revTPSS predicts that the Ru-Rh-Ga compound RuRh3Ga4 (P4/mmm, #123) has an electronic density of states near the Fermi level (within about 0.2 eV) of 0.262 states/eV per atom.
Measurements on LaCo2P2 (tetragonal ThCr2Si2-type, I4/mmm) at ambient pressure find an ordered moment of 0.44 μB (for Co, neutron powder diffraction). HSE06 gives ThCr2Si2-type LaCo2P2 (at 6 GPa) an electronic density of states near the Fermi level (within about 0.2 eV) of 0.407 states/eV per atom, a near-EF spin polarization of 12.71 % and a largest single-site spin moment (m_max) of 0.888 Bohr magnetons.
r2SCAN gives the Au-Ag-Sn compound Au3Ag2Sn (R32, #155) (on the lattice of Au3In2Sn) an electronic density of states near the Fermi level (within about 0.2 eV) of 0.343 states/eV per atom, an intraband plasma frequency ωp (isotropic average) of 4.870 eV, a Drude ħω_p (ab-plane component) of 4.795 eV, a Drude plasma energy ħω_p along the c axis of 5.016 eV, a ρ × λ (directional average) of 17.59 10⁻¹⁶ Ω m² and a basal-plane resistivity scaling figure of merit (ρ0λ) of 18.91 10⁻¹⁶ Ω m².
r2SCAN predicts that VSn2S3Se3 (R3, #146) has an electronic density of states near the Fermi level (within about 0.2 eV) of 0.279 states/eV per atom.